* CaLuCuS3 (space group Cmcm, orthorhombic): r2SCAN meta-GGA orientationally averaged effective hole mass (harmonic average) 0.750 m_0
* Sc3In3Sb2S4 (space group P-1): TM N(E) within ~0.4 eV of EF 0.184 states/eV per atom
* Sc3Ag3VTe8 (space group R-3m, rhombohedral): DFT (PBEsol) atomic volume 26.3 Å^3/atom
* V6WPd (space group Cmmm): r2SCAN meta-GGA atomic volume 13.7 Å^3/atom
* Bi2S3 (space group R-3c, rhombohedral): r2SCAN meta-GGA elastic modulus C33 65.97 GPa, elastic modulus C44 19.48 GPa, ν (Hill average) 0.412, longitudinal sound velocity vl (polycrystalline) 3.201 km s⁻¹, aggregate shear-wave velocity VS 1.241 km s⁻¹, Debye temperature from elastic wave velocities 138.2 K; vs measured: Bi2S3 (Pnma): longitudinal speed of sound = 2.864 km/s, transverse speed of sound = 1.6 km/s
* InGaS3 (space group Cmc2_1, orthorhombic): SevenNet-l3i5+D3(BJ) (machine-learned potential) atomic volume 22.2 Å^3/atom
* LiC2S2 (space group C2/m): BLYP+D3 (remark: without LO-TO splitting) maximum zone-center phonon frequency (no LO-TO splitting) 1437 cm⁻¹
* YTiCu6 (space group Pmm2): DFT (PBEsol) N(E) within ~0.2 eV of EF 0.625 states/eV per atom, isotropic shear modulus μ (Hill approximation) 39.20 GPa, polycrystalline Young's modulus (Hill) 105.9 GPa, ν (Hill average) 0.351, longitudinal sound velocity vl (polycrystalline) 4.720 km s⁻¹, aggregate shear-wave velocity VS 2.262 km s⁻¹
* CH4N2Se (space group P2_12_12, orthorhombic), P = 2 GPa: HSE06+D3 atomic volume 10.4 Å^3/atom
* Cu5Zn2Ga (space group I4/mmm, tetragonal), uniaxially strained by +2.4% along [110]: DFT (PBEsol) atomic volume 12.2 Å^3/atom
* Au3TaTe4 (space group P-42m): rSCAN N(E) within ~0.2 eV of EF 0.079 states/eV per atom
* Ba2Al2P2O (space group I4/mmm, tetragonal): MACE-MPA-0 (machine-learned potential) isotropic shear modulus μ (Hill approximation) 12.60 GPa, polycrystalline Young's modulus (Hill) 34.49 GPa, elastic modulus C11 71.65 GPa, elastic modulus C12 58.16 GPa, elastic modulus C13 23.24 GPa, elastic modulus C33 58.15 GPa
* RbCuWO4 (space group I-4): r2SCAN meta-GGA calculated smallest direct gap 1.935 eV
* Ba3Ga4Ge2 (space group C2/m, monoclinic), (001)-plane biaxial strain: +0.75%: MACE-MPA-0 (machine-learned potential) atomic volume 28.6 Å^3/atom
* Ta3TiCr2Pt2 (space group I4mm, tetragonal): MACE-MPA-0 (machine-learned potential) (remark: without LO-TO splitting) maximum zone-center phonon frequency (no LO-TO splitting) 215 cm⁻¹
* Li2CrF4 (space group C2/m, monoclinic): PBEsol+DMFT long-time d-shell moment in the paramagnet (maximum over sites) 3.917 Bohr magnetons, maximum equal-time d-shell moment 3.946 Bohr magnetons